Computed values

formula  theory  volume [Å³ per atom]  experiment
Heusler MnPd2Sb  rSCAN  16.7  volume 16.48 Å³/atom (diffraction)